Calculated properties

revTPSS run on AgAlTe₂ [I4̄2d, tetragonal] finished: lattice constant a = 6.353 Å, lattice constant c = 12.071 Å; vs experiment: a = 6.309, c = 11.85 Å (chalcopyrite, 298 K)
SCAN run on Na2Ta4O11 [R-3c] finished: lattice constant a = 6.194 Å, lattice constant c = 36.555 Å; vs experiment: a = 6.198 Å (natrotantite)
PBEsol run on Rb [Im3̄m, cubic] finished: lattice constant a = 5.569 Å; vs experiment: a = 5.585 Å (bcc, 0 K)
revPBE run on orthorhombic CuFe₂S₃ finished: lattice constant a = 6.311 Å, lattice constant b = 11.083 Å, lattice constant c = 6.435 Å; vs experiment: a = 6.22, b = 11.1, c = 6.46 Å (diffraction, on the paper's own axes)
HSE06 run on CuP2 [P21/c] finished: lattice constant a = 5.809 Å, lattice constant b = 4.814 Å, lattice constant c = 7.531 Å, cell angle β = 112.59 degrees; vs experiment: a = 5.8, b = 4.806, c = 7.526 Å (X-ray diffraction, on the paper's own axes)
PBEsol run on Cr₅Ge₃ [I4/mcm, tetragonal] finished: lattice constant a = 9.203 Å, lattice constant c = 4.646 Å; vs experiment: a = 9.41, c = 4.783 Å (D8_m (W5Si3 type))
optB86b-vdW run on pyrite-type RhSe₂ [Pa3̄, cubic] finished: lattice constant a = 6.054 Å; vs experiment: a = 6.002 Å (pyrite, 66.7 at.% Se, X-ray powder diffraction)
B3LYP run on CsCl-type YAu finished: lattice constant a = 3.637 Å; vs experiment: a = 3.559 Å (CsCl type, 298 K)
optB86b-vdW run on NiPS₃ [C2/m, monoclinic] finished: lattice constant a = 5.788 Å, lattice constant b = 10.029 Å, lattice constant c = 6.530 Å, cell angle β = 106.78 degrees; vs experiment: a = 5.816, b = 10.074, c = 6.621 Å (monoclinic layered, single crystal, 293 K, single-crystal XRD, on the paper's own axes)
revPBE run on ilmenite MgTiO₃ finished: lattice constant a = 5.129 Å, lattice constant c = 14.160 Å; vs experiment: a = 5.054, c = 13.898 Å (geikielite, ilmenite type, 299 K, X-ray diffraction)
optB86b-vdW run on NaSc(SeO₃)₂ [Pnma, orthorhombic] finished: lattice constant a = 12.671 Å, lattice constant b = 5.532 Å, lattice constant c = 8.166 Å; vs experiment: a = 12.807, b = 5.465, c = 8.141 Å (298 K, diffraction, on the paper's own axes)
PBE run on CsNO3 [P31] finished: lattice constant a = 11.205 Å, lattice constant c = 7.926 Å; vs experiment: a = 10.902, c = 7.74 Å (diffraction)
r2SCAN+D3 run on B₄C [Cm, monoclinic] finished: lattice constant a = 8.728 Å, lattice constant b = 5.579 Å, lattice constant c = 5.030 Å, cell angle β = 118.77 degrees
MS2 run on cubic perovskite CsPbCl₃ finished: lattice constant a = 5.659 Å; vs experiment: a = 5.599 Å (cubic perovskite, above 47 C)
vdW-DF-cx run on HoPt2 [Fd-3m] finished: lattice constant a = 7.579 Å; vs experiment: a = 7.586 Å (diffraction)
HSE06 run on Cs₂HgSe₂ [Pbam, orthorhombic] finished: lattice constant a = 8.396 Å, lattice constant b = 10.575 Å, lattice constant c = 4.826 Å; vs experiment: a = 8.185, b = 10.33, c = 4.711 Å (single crystal, 100 K, single-crystal X-ray diffraction, on the paper's own axes)
vdW-DF-cx run on fcc Ir [Fm-3m] finished: lattice constant a = 3.838 Å; vs experiment: a = 3.84 Å
vdW-DF-cx run on powellite (CaMoO₄) finished: lattice constant a = 5.213 Å, lattice constant c = 11.335 Å; vs experiment: a = 5.24, c = 11.46 Å (H0_4)
rev-vdW-DF2 run on CaC₂ [I4/mmm, tetragonal] finished: lattice constant a = 3.840 Å, lattice constant c = 6.366 Å; vs experiment: a = 3.89, c = 6.38 Å (I, tetragonal)
r2SCAN run on Cu2SnS3 [Cc] finished: lattice constant a = 6.648 Å, lattice constant b = 11.516 Å, lattice constant c = 6.670 Å; vs experiment: a = 6.653, b = 11.537, c = 6.665 Å (single crystal, single-crystal X-ray diffraction, on the paper's own axes)
PBEsol run on rutile CrO2 [P42/mnm] finished: lattice constant a = 4.393 Å, lattice constant c = 2.889 Å; vs experiment: a = 4.41 Å
PBE0 run on SrO2 [I4/mmm] finished: lattice constant a = 3.537 Å, lattice constant c = 6.688 Å; vs experiment: a = 3.567, c = 6.616 Å (tetragonal CaC2 type)
SCAN run on altaite (PbTe) finished: lattice constant a = 6.494 Å; vs experiment: a = 6.454 Å (300 K)
revPBE run on YAu₂ [I4/mmm, tetragonal] finished: lattice constant a = 3.780 Å, lattice constant c = 9.128 Å; vs experiment: a = 3.691, c = 8.959 Å (MoSi2 type)
r2SCAN run on PrNi₅ [P6/mmm, hexagonal] finished: lattice constant a = 4.944 Å, lattice constant c = 3.927 Å; vs experiment: a = 4.968, c = 3.973 Å (D2d)
rev-vdW-DF2 run on Heusler Co2TiSn [Fm-3m] finished: lattice constant a = 6.048 Å; vs experiment: a = 6.067 Å (diffraction)
optB86b-vdW run on SrZrO3 [Pnma] finished: lattice constant a = 5.840 Å, lattice constant b = 8.207 Å, lattice constant c = 5.791 Å; vs experiment: a = 4.088 Å (on the paper's own axes)
MS2 run on Cs₂TlAgBr₆ [Fm3̄m, cubic] finished: lattice constant a = 11.121 Å; vs experiment: a = 11.08 Å
vdW-DF2 run on alpha-Zr [P63/mmc] finished: lattice constant a = 3.287 Å, lattice constant c = 5.259 Å; vs experiment: a = 3.232, c = 5.148 Å (α, hP2, 298 K)
optB86b-vdW run on α-Na₂B₄O₇ finished: lattice constant a = 6.533 Å, lattice constant b = 8.588 Å, lattice constant c = 10.483 Å, cell angle α = 93.41 degrees, cell angle β = 94.89 degrees, cell angle γ = 90.61 degrees
revPBE run on Ni3Sn-type LaAl₃ [P6₃/mmc, hexagonal] finished: lattice constant a = 6.731 Å, lattice constant c = 4.644 Å; vs experiment: a = 6.662, c = 4.609 Å (hexagonal, Mg3Cd type)
HSE06+D3 run on anduoite (RuAs₂) finished: lattice constant a = 5.359 Å, lattice constant b = 6.112 Å, lattice constant c = 2.916 Å; vs experiment: a = 5.428, b = 6.183, c = 2.969 Å (diffraction, on the paper's own axes)